First-principles data

Ag6GaSn (Pmm2) was studied in DFT (LDA), where its DOS near EF (about ±0.2 eV) equals 0.263 states/eV per atom.

Within DFT-PBE, Zn2STe (R3m) is found to have a unit cell dimension a of 4.120 Å, a lattice constant c of 20.19 Å, a ρ_calc of 4.874 g/cm^3 and a mean nearest-neighbour (NN) spacing of 2.441 Å.

MoVS2Te2 (P3m1) was studied in DFT (LDA), where its net magnetic moment μ equals 0.1 μB/atom.

Ag2ClF (P4/mmm) was studied in DFT-PBEsol, where its V/N equals 17 Å³/atom.

TaMoN2 (P-6m2) (at 4 GPa) was studied in DFT-PBE, where its unit cell dimension a equals 2.902 Å, its lattice constant c equals 11.35 Å, its ρ_calc equals 12.23 g/cm^3, its mean nearest-neighbour (NN) spacing equals 2.188 Å, its d_min(Ta–first shell) equals 2.201 Å and its maximum distance from Ta to its first-shell neighbors equals 2.225 Å.

Co2NiSi6 (P-3m1) (+3.6% shear strain between [1-100] and [11-20]) was studied in DFT-PBE, where its DOS near EF (about ±0.2 eV) equals 0.238 states/eV per atom, its strain energy per atom equals 3.962 meV per atom and its shearing stress equals 2.811 GPa.

3R-MoSSe (R3m) (+1% biaxial strain in the (0001) plane) was studied in PBE+D3(BJ), where its orientationally averaged effective hole mass (harmonic average) equals 0.715 m_e, its strain energy per atom equals 2.619 meV per atom and its average in-plane stress (tensile positive) equals 2.401 GPa.

TiTaCSi (R3m) (on the lattice of ZrTaCSi) was studied in DFT-PBE, where its mean nearest-neighbour (NN) spacing equals 2.356 Å and its ⟨dNN⟩ (Ti site, 3-fold coordination) equals 2.178 Å.

InGaPAs (P3m1) (+1% biaxial strain in the (11-20) plane) was studied in PET-OMat-S+D3(BJ) (machine-learned potential), where its strain energy per atom equals 1.881 meV per atom and its average in-plane stress (tensile positive) equals 1.260 GPa.

Ni2Y (Fd-3m) was studied in DFT (LDA), where its V/N equals 14 Å³/atom. When it is measured, the volume is 15.43 Å³/atom (diffraction).

Within PET-OMat-S (machine-learned potential), Ba3SnTi2O9 (P4/mmm) (-0.8% uniaxial strain along [001]) is found to have a V/N of 14 Å³/atom.

TiIrO4 (Cmmm) was studied in DFT-PBE, where its V/N equals 11 Å³/atom.

Cr2SbBr2I (Pmm2) was studied in rev-vdW-DF2, where its ρ_calc equals 5.342 g/cm^3, its mean nearest-neighbour (NN) spacing equals 2.591 Å, its unit cell dimension a equals 3.615 Å, its unit-cell parameter b equals 5.656 Å, its lattice constant c equals 7.790 Å and its ⟨dNN⟩ (Sb site, 2-fold coordination) equals 2.788 Å.

Si3N2P2 (P21/m) was studied in PET-OMat-S (machine-learned potential), where its enthalpy of formation equals -0.4 eV/atom.

WNbO4 (Cmmm) (at 10 GPa) was studied in AM05+U, where its DOS near EF (about ±0.2 eV) equals 0.472 states/eV per atom.

K2AgTlI6 (Fm-3m) (at 2 GPa) was studied in DFT-r2SCAN, where its DOS near EF (about ±0.2 eV) equals 0.225 states/eV per atom.

Within DFT-r2SCAN, rock-salt YP (Fm-3m) is found to have an enthalpy of formation of -1.9 eV/atom. As measured, it has a formation enthalpy of -73.7 kcal/mol (NaCl type).

Within DFT-r2SCAN, WGeSi (P4mm) is found to have a DOS near EF (about ±0.4 eV) of 0.147 states/eV per atom.

Within DFT-PBEsol, AgLaNb2O7 (I-4m2) (at 7.5 GPa) is found to have a calculated direct gap Eg,dir of 0.395 eV.

Within LAK, Cd4S2SeTe (Cmmm) (remark: doubtful: it includes the strain energy of another functional's geometry) is found to have an enthalpy of formation of -0.6 eV/atom.

Within PET-OMat-S (machine-learned potential), Ru is found to have a lowest ω_opt(Γ) (< 0 if imaginary) of 190.3 cm^-1.

Within DFT-PBEsol, cubic BaSnO3 (Pm-3m) is found to have an enthalpy of formation of -2.3 eV/atom.

A two-dimensional structure of Al2SeS (+1% biaxial strain in its plane) was studied in HSE06@PBE (remark: doubtful), where its conduction band minimum below the vacuum level equals 3.7 eV.

BaTiO2S (P4/mmm) was studied in DFT-PBE, where its calculated direct gap Eg,dir equals 0.847 eV.

InOCl (Fddd) was studied in DFT-PBE, where its enthalpy of formation equals -1.1 eV/atom.

Y3Sc4GaN8 (Pmmm) was studied in DFT-PBEsol, where its lowest ω_opt(Γ) (< 0 if imaginary) equals -91.76 cm^-1.

HfVN2 (P4/mmm) (no spin) was studied in DFT (LDA), where its DOS near EF (about ±0.4 eV) equals 0.753 states/eV per atom.

A sheet of In3GaSe4 (+2% biaxial strain in its plane) was studied in DFT-PBEsol (remark: doubtful), where its conduction band minimum below the vacuum level equals 4.6 eV.

Within MACE-MPA-0 (machine-learned potential), LaAg2 (P6/mmm) is found to have a lowest ω_opt(Γ) (< 0 if imaginary) of 69.52 cm^-1.

Within DFT (LDA), HfZrSn2S8 (P3m1) (+0.8% biaxial strain in the (0001) plane) is found to have a V/N of 22 Å³/atom.

NaLiNb2O6 (R3) (+1.5% biaxial strain in the (0001) plane) was studied in DFT-PBEsol, where its calculated band-gap energy equals 3.2 eV.

TiBiFe2O6 (R3) was studied in CHGNet 0.3.0 (machine-learned potential), where its stiffness matrix element C44 equals 29.96 GPa, its Poisson's ratio (Voigt–Reuss–Hill average) equals 0.359, its longitudinal acoustic velocity (polycrystalline average) equals 4.980 km s⁻¹, its speed of sound (shear waves, polycrystal) equals 2.337 km s⁻¹ and its Debye temperature from elastic constants equals 340.8 K.